orthorhombic KC (Immm) / mBJ / calculated bandgap: 5.66 eV
monoclinic Zr4CN2O (P2/m), with the lattice vectors of Ti4CN2O / HSE06 / calculated bandgap: 0.00 eV
tetragonal AgAlSiO4 (I-4) / TPSS / calculated bandgap: 2.28 eV
monoclinic NiGa2S4 (C2/m) / HSE06 / calculated bandgap: 1.80 eV [observed: NiGa2S4 (P-3m1): band gap 1.6 eV (0 K, indirect absorption edge against temperature)]
Al3GaP2Sb2 (Pm) / HSE06 / calculated bandgap: 1.45 eV
orthorhombic InS (Pnnm), biaxial ε_∥ = +0.5%, (100) plane / optB88-vdW / calculated bandgap: 0.74 eV [observed: unstrained InS (orthorhombic, Pnnm): band gap 2.07 eV (4.2 K)]
monoclinic Zr6InGa2N3 (C2/m), with the lattice vectors of Zr6AlGa2N3 / HSE06 / calculated bandgap: 0.00 eV
monoclinic MgCd2Zn4O7 (Cm), biaxial ε_∥ = +1%, (001) plane / PBE0 / calculated bandgap: 2.82 eV
rhombohedral BaLa2SnO6 (R3) / EV93 / calculated bandgap: 3.82 eV
hexagonal Ti4MgC2P (P-6m2) / OFR2 / calculated bandgap: 0.00 eV
tetragonal In3NAs2 (I-4m2) / LDA / calculated bandgap: 0.00 eV
monoclinic Be2SnGeP2As2 (C2) / HSE06 / calculated bandgap: 1.33 eV
orthorhombic Ti2NbAl2 (Amm2) / PBEsol / calculated bandgap: 0.00 eV
ZnO (P63/m) / B1WC / calculated bandgap: 2.48 eV [observed: ZnO (hexagonal, P63mc): band gap 3.3 eV]
orthorhombic Cd2HgMgS4 (Pmm2) / evGW0@r²SCAN / calculated bandgap: 2.12 eV
monoclinic GaVO4 (C2/m) / HSE06 / calculated bandgap: 3.71 eV
tetragonal Ti4CN2 (I4/mmm), with the lattice vectors of Hf4CN2 / HSE06 / calculated bandgap: 0.00 eV
monoclinic Si2S3O (C2) / HSE12s / calculated bandgap: 4.55 eV
tetragonal ordered Mg0.5Zn0.5O (I41/amd), biaxial ε_∥ = -1.5%, (001) plane / evGW@r²SCAN / calculated bandgap: 5.01 eV [observed: Mg0.5Zn0.5O (alloy, P63mc): band gap 4.5 eV (film)]
monoclinic In3Al2GaP6 (C2/m) / BLYP / calculated bandgap: 0.00 eV
monoclinic NbOI2 (C2) / HSE06+D3(BJ) / calculated bandgap: 1.72 eV [observed: NbOI2 (C2): optical gap 1.74 eV (nanostructure, 100 nm, optical absorption)]
monoclinic Cs2Al2P2S (C2/m) / HSE06 / calculated bandgap: 2.58 eV
γ-InSe (R3m), P = 6 GPa / MGGAC / calculated bandgap: 1.38 eV [observed: InSe (γ, R3m) at ambient pressure: band gap 1.25 eV (single crystal, 298 K, PL peak energy, exfoliated multilayer flake about 20 nm thick, photoluminescence)]
tetragonal Na2TaSBr5 (I4mm) / DD-r²SCANH / calculated bandgap: 3.87 eV